ordered ZnS0.5Se0.5 (R3m) / GGA-PBE (remark: without LO-TO splitting) / ω_max(Γ) 315 cm^-1
GeSi5 (Pmma) / SevenNet-0 (machine-learned potential) (remark: without LO-TO splitting) / ω_max(Γ) 400 cm^-1
tetragonal rutile vanadium(IV) oxide / GGA-PBE (remark: without LO-TO splitting) / ω_max(Γ) 660 cm^-1 [experiment: VO2 (low-temperature phase, P21/c): highest zone-centre phonon = 710 cm⁻¹ (infrared-active, E perpendicular to a_m, infrared spectroscopy)]
B19′ NiTi, -4.5% biaxial strain in the (010) plane, other dimensions held / r²SCAN (remark: without LO-TO splitting) / ω_max(Γ) 311 cm^-1
tin molybdenum oxide (SnMoO5) (Pm) / PET-OMAD-S (machine-learned potential) (remark: without LO-TO splitting) / ω_max(Γ) 857 cm^-1
yttrium trichloride, ultrathin sheet, +1.5% biaxial strain in its plane / GGA-PBE (remark: without LO-TO splitting) / ω_max(Γ) 293 cm^-1
ordered TiGa0.5Al0.5 (P4/mmm), +1.5% biaxial strain in the (001) plane / LDA (remark: without LO-TO splitting) / ω_max(Γ) 312 cm^-1
GeSiO4 (Cmmm), on the lattice of SnSiO4 / rigid-ion Morse (force field) (remark: without LO-TO splitting) / ω_max(Γ) 845 cm^-1
stannic selenide, ultrathin sheet / r²SCAN (remark: without LO-TO splitting) / ω_max(Γ) 261 cm^-1
barium scandium tantalum oxide (Ba2ScTaO6) (P4/mmm) / PET-OMat-S (machine-learned potential) (remark: without LO-TO splitting) / ω_max(Γ) 720 cm^-1
Hf2CoPt3Si4 (C222) / MACE-MPA-0 (machine-learned potential) (remark: without LO-TO splitting) / ω_max(Γ) 501 cm^-1
strontium titanium niobium oxide (Sr2TiNbO6) (P4/mmm), -3% biaxial strain in the (001) plane / r²SCAN (remark: without LO-TO splitting) / ω_max(Γ) 863 cm^-1
rock-salt titanium(IV) carbide, at 9 GPa / r²SCAN (remark: without LO-TO splitting) / ω_max(Γ) 543 cm^-1
ordered AlP0.5Sb0.5 (R3m), at 1 GPa / MACE-MPA-0 (machine-learned potential) (remark: without LO-TO splitting) / ω_max(Γ) 416 cm^-1
GaInB2N4 (Cm) / SevenNet-0 (machine-learned potential) (remark: without LO-TO splitting) / ω_max(Γ) 868 cm^-1
In4BAl3N8 (Cm) / PET-MAD-S 1.6 (machine-learned potential) (remark: without LO-TO splitting) / ω_max(Γ) 977 cm^-1
B2NP (P3m1) / GGA-PBEsol (remark: without LO-TO splitting) / ω_max(Γ) 964 cm^-1
tantalum tungsten nitride (TaWN2) (Pmm2), +3% biaxial strain in the (010) plane / GGA-PBE (remark: without LO-TO splitting) / ω_max(Γ) 540 cm^-1
tantalum niobium carbide (TaNb2C3) (I4/mmm) / PET-OMAD-S (machine-learned potential) (remark: without LO-TO splitting) / ω_max(Γ) 620 cm^-1
MgCdSeTe (Pmm2), on the lattice of MgZnSeTe / GGA-PBEsol (remark: without LO-TO splitting) / ω_max(Γ) 328 cm^-1
Li3VO4 (Pmn21), -1.6% uniaxial strain along [010] / GGA-PBE (remark: without LO-TO splitting) / ω_max(Γ) 825 cm^-1 [experiment: unstrained Li3VO4 (Pmn21): highest zone-centre phonon = 884 cm⁻¹ (powder, infrared absorption)]
hcp yttrium (P6_3/mmc), +2.4% biaxial strain in the (0001) plane / MEAM (force field) (remark: without LO-TO splitting) / ω_max(Γ) 135 cm^-1
indium gallium aluminum phosphide (InGaAlP3) (P3m1) / PET-OMat-S (machine-learned potential) (remark: without LO-TO splitting) / ω_max(Γ) 423 cm^-1
lanthanum lutetium oxide (R-3c) / PW91 (remark: without LO-TO splitting) / ω_max(Γ) 643 cm^-1
Sn2Si4C5Ge (Pm) / PET-OMat-S (machine-learned potential) (remark: without LO-TO splitting) / ω_max(Γ) 798 cm^-1
ordered Hg0.5Cd0.5Se (P3m1), on the lattice of HgZnSe2 / MACE-MPA-0 (machine-learned potential) (remark: without LO-TO splitting) / ω_max(Γ) 197 cm^-1
lutetium scandium oxide (R3m) / GGA-PBEsol (remark: without LO-TO splitting) / ω_max(Γ) 624 cm^-1
CuAu-ordered GaSb0.5As0.5 (P-4m2), +1.12% shear strain between [110] and [001] / GGA-PBE (remark: without LO-TO splitting) / ω_max(Γ) 225 cm^-1
CaMnFeP2 (I-4m2) / PET-OMat-S (machine-learned potential) (remark: without LO-TO splitting) / ω_max(Γ) 423 cm^-1
Pb3S2Se (I4/mmm) / PET-OMat-S (machine-learned potential) (remark: without LO-TO splitting) / ω_max(Γ) 175 cm^-1
platinum ditelluride, ultrathin sheet / GGA-PBEsol (remark: without LO-TO splitting) / ω_max(Γ) 182 cm^-1
Ni4TiGeO8 (F-43m) / GGA-PBEsol (remark: not the ground state; without LO-TO splitting) / ω_max(Γ) 712 cm^-1